monoclinic SrNb2C2 (#10) was studied in r2SCAN, where its formation energy equals -0.03 eV per atom. Dion–Jacobson layered perovskite CsLaNb2O7 was studied in MACE-MPA-0 (machine-learned potential), where its formation energy equals -2.93 eV per atom. Co2Al2O5 (P63/mmc) was studied in PBE+U, where its formation energy equals -2.39 eV per atom. D023 HfAl3 (#139) was studied in PBE, where its formation energy equals -0.40 eV per atom. Experimentally, it has a formation enthalpy of -148 kJ/mol (give or take 0.021, at 300 K, by direct drop calorimetry). Within PBE+D3(BJ), monoclinic ordered AsSbS1.5Te1.5 (#8) is found to have a formation energy of -0.12 eV per atom. Within r2SCAN+rVV10, monoclinic SnSiO3 (#13) is found to have a formation energy of -2.34 eV per atom. Within LDA, zincblende Si0.5Sn0.5 is found to have a formation energy of 0.15 eV per atom. monoclinic SnCdO2 (#8) was studied in r2SCAN (remark: doubtful: it includes the strain energy of another functional's geometry), where its formation energy equals -1.15 eV per atom.